B19 TiAu, at 2.5 GPa
functional: OFR2
remark: doubtful
magnetic moment: 0.48 μB per atom

TaIrCo4 (F-43m, cubic)
functional: GGA-PBEsol
magnetic moment: 0.86 μB per atom

CaCrBr6 (R-3, rhombohedral)
functional: HSE
magnetic moment: 0.25 μB per atom

Fe3N2 (I4/mmm), spins alternating (100) planes
functional: vdW-DF
magnetic moment: 0.00 μB per atom

TaTiCo6 (I4mm, tetragonal)
functional: GGA-PBEsol
magnetic moment: 0.43 μB per atom

RbCuMnTe2 (I-4m2, tetragonal), +2.4% axial strain in the [001] direction
functional: mBJ
magnetic moment: 1.00 μB per atom

WCu7 (Fm-3m), on the lattice of WCo7
functional: GGA-PBEsol
magnetic moment: 0.00 μB per atom

CrTe2 (Pnnm, orthorhombic), +1% biaxial strain parallel to (001), zero out-of-plane strain
functional: HSE
remark: not the ground state
magnetic moment: 0.00 μB per atom
experiment: unstrained CrTe2 (P-3m1): saturation moment per atom 0.5667 μB

CoNiCuAl (P4mm, tetragonal)
functional: r2SCAN+rVV10
magnetic moment: 0.48 μB per atom

MnN (I4/mmm), +2% biaxial strain in the (001) plane, other dimensions held
functional: PBEsol+SOC
magnetic moment: 0.00 μB per atom

Mo2VS4Se2 (P3m1, trigonal)
functional: rev-vdW-DF2
magnetic moment: 0.09 μB per atom

YMn2C2 (I4/mmm, tetragonal), lattice parameters set to YMn2B2 values
functional: GGA-PBEsol
magnetic moment: 0.29 μB per atom